## Ag3AsSe4 (P-43m), -1.6% biaxial strain in the (111) plane
PBEsol+SOC results
density of states within about 0.2 eV of the Fermi level: 0.417 states/eV per atom

## KBaHgBi (F-43m)
WC results
volume: 35.2 Å³/atom

## CsRb2KS2 (P-4m2), +1.2% uniaxial strain along [100]
r²SCAN results
volume: 39.6 Å³/atom

## CaZnAgIn (F-43m)
PET-OMAD-S (machine-learned potential) results
volume: 20.2 Å³/atom

## P2Te2O7 (C2/m)
BEEF-vdW results
calculated band gap: 1.75 eV

## CuPS3 (P42/mnm), +2.4% uniaxial strain along [001]
r²SCAN results
lattice constant a: 5.251 Å
lattice constant c: 15.26 Å
density: 3.011 g/cm³
mean distance to the nearest neighbour: 2.099 Å
shortest distance from S to its first shell of neighbours: 2.025 Å
longest distance from S to its first shell of neighbours: 2.291 Å
measured: unstrained CuPS3 (P42/mnm): a = 5.256, c = 15.066 Å (X-ray diffraction)

## Si2SSe3 (C2)
r²SCAN results
density: 3.534 g/cm³
mean distance to the nearest neighbour: 2.217 Å
lattice constant a: 10.62 Å
lattice constant b: 5.865 Å
lattice constant c: 5.767 Å
β of the conventional cell: 121.7 °

## Ca2MgAl6C6 (P-31m)
r²SCAN results
mean lattice thermal conductivity at 300 K: 12.10 W/(m K)
lattice thermal conductivity across the c axis at 300 K: 13.88 W/(m K)
lattice thermal conductivity along the c axis at 300 K: 8.532 W/(m K)
mean lattice thermal conductivity at 300 K with a single isotope of each element: 12.32 W/(m K)

## Y4RuNi3 (P4/mmm)
rev-vdW-DF2 results
volume: 19.0 Å³/atom

## β-zirconium monosilicide (Cmcm)
vdW-DF2 results
lowest optical phonon at the zone centre (negative if imaginary): 136.0 cm⁻¹

## MgZn4Se5 (R3m)
GGA-PBEsol results
lowest optical phonon at the zone centre (negative if imaginary): 30.46 cm⁻¹
mean lattice thermal conductivity at 300 K: 11.83 W/(m K)
lattice thermal conductivity across the c axis at 300 K: 13.09 W/(m K)
mean lattice thermal conductivity at 300 K with a single isotope of each element: 12.37 W/(m K)
mean electronic relative permittivity: 6.845
long-wavelength refractive index (mean over directions): 2.616

## ZrRuNiZn (F-43m)
MACE-MPA-0 (machine-learned potential) results
bulk modulus: 162 GPa

## Y2AlInO6 (Cm)
LDA results
remark: doubtful: it includes the strain energy of another functional's geometry
formation energy: -3.36 eV/atom

## L12 FePt3 (Pm-3m), -0.8% biaxial strain in the (001) plane
r²SCAN results
remark: not the ground state; without LO-TO splitting
highest zone-center phonon: 192 cm-1

## Al2NP (Pmn21)
r²SCAN results
remark: doubtful
electron effective mass: 0.36 m_e

## LaNaOTe (P4/nmm)
GGA-PBEsol results
shear modulus (Hill average): 29.40 GPa
Young's modulus (Hill average): 74.65 GPa
elastic constant C11: 102.6 GPa
elastic constant C12: 35.52 GPa
elastic constant C13: 34.20 GPa

## Be3ZnS2Se2 (R3m), -3% biaxial strain in the (0001) plane
GGA-PBEsol results
volume: 16.0 Å³/atom

## nickel(II) oxide (R-3m), -3% uniaxial strain along [1-100]
mBEEF results
magnetic moment: 0.00 μB/atom

## TiCd2Sn (P4/mmm)
r²SCAN results
resistivity at 300 K: 15.1 μΩ cm

## BaPb2V6O18 (C2)
N12 results
volume: 15.2 Å³/atom

## Cd3HgS2Te2 (P3m1), +2% uniaxial strain along [0001], other dimensions held
HSEsol results
calculated smallest direct gap: 0.362 eV
energy relative to the unstrained cell: 2.767 meV/atom
uniaxial stress, positive in tension: 1.713 GPa

## SrCuTeF (P4/nmm), -1.2% uniaxial strain along [100]
r2SCANh results
calculated smallest direct gap: 2.501 eV

## 6H-SiC (P63mc), +1% biaxial strain in the (11-20) plane
HSE results
calculated band gap: 2.81 eV
measured: unstrained SiC (6H, P63mc): band gap 3.0 eV (UV-Vis-NIR transmission)

## chalcopyrite cadmium tin phosphide (I-42d)
r2SCAN+SOC results
volume: 25.5 Å³/atom